{"compound": "MgV3Fe8", "space_group": "R3m", "method": "DFT (r2SCAN)", "remark": "doubtful", "atomic volume [Å³/atom]": 12.9}
{"compound": "titanium tritelluride (TiTe3)", "space_group": "P4/mmm", "system": "-2% biaxial strain in the (110) plane", "method": "SCAN+rVV10", "atomic volume [Å³/atom]": 27.2}
{"compound": "B1-molybdenum mononitride", "expt.": "MoN (P63mc): volume = 10.01 Å³/atom (diffraction)", "method": "DFT (PBEsol)", "atomic volume [Å³/atom]": 9.9}
{"compound": "Sr2TeSeV4O16", "space_group": "C2/m", "system": "at 6 GPa", "method": "SevenNet-0 (machine-learned potential)", "atomic volume [Å³/atom]": 13.9}
{"compound": "α-tungsten hexachloride", "system": "at 3 GPa", "expt.": "WCl6 (R-3) at ambient pressure: volume = 25.50 Å³/atom (diffraction)", "method": "HSE06+D3", "atomic volume [Å³/atom]": 22.9}
{"compound": "CS2", "space_group": "Pbcn", "method": "r²SCAN+rVV10", "atomic volume [Å³/atom]": 25.8}
{"compound": "BaRuN3", "space_group": "Pmc21", "method": "PET-OMat-S (machine-learned potential)", "atomic volume [Å³/atom]": 19.6}
{"compound": "Sc2SiSe", "space_group": "R-3m", "method": "TM", "atomic volume [Å³/atom]": 20.2}
{"compound": "Co5Al4Pb", "space_group": "P4/mmm", "method": "HISS", "remark": "doubtful", "atomic volume [Å³/atom]": 14.4}
{"compound": "C10H10F6IN2P", "space_group": "C2/m", "system": "-1% biaxial strain in the (100) plane", "expt.": "unstrained C10H10F6IN2P (C2/m): volume = 12.43 Å³/atom (170 K, diffraction)", "method": "r²SCAN+D3(BJ)", "atomic volume [Å³/atom]": 11.6}
{"compound": "LaYCo", "space_group": "Immm", "method": "DFT (PBEsol)", "atomic volume [Å³/atom]": 24.6}
{"compound": "manganese dioxide (MnO2)", "space_group": "Pnnm", "system": "+1.5% biaxial strain in the (001) plane", "expt.": "unstrained MnO2 (P42/mnm): volume = 9.26 Å³/atom (diffraction)", "method": "DFT (PBEsol)", "atomic volume [Å³/atom]": 9.2}